Simulation summary

formula & symmetry & functional & remark & result & measured \\
\hline
beryllia & P6$_3$/m, no. 176 & hybrid DFT (HSE06) & - & volume 8.1 Å³/atom & BeO (P63mc): volume = 6.90 Å³/atom (diffraction) \\
Y$_2$Ir$_3$Ga & P6$_3$/mmc, no. 194 & GAM & doubtful: it includes the strain energy of another functional's geometry & formation energy -0.65 eV/atom & - \\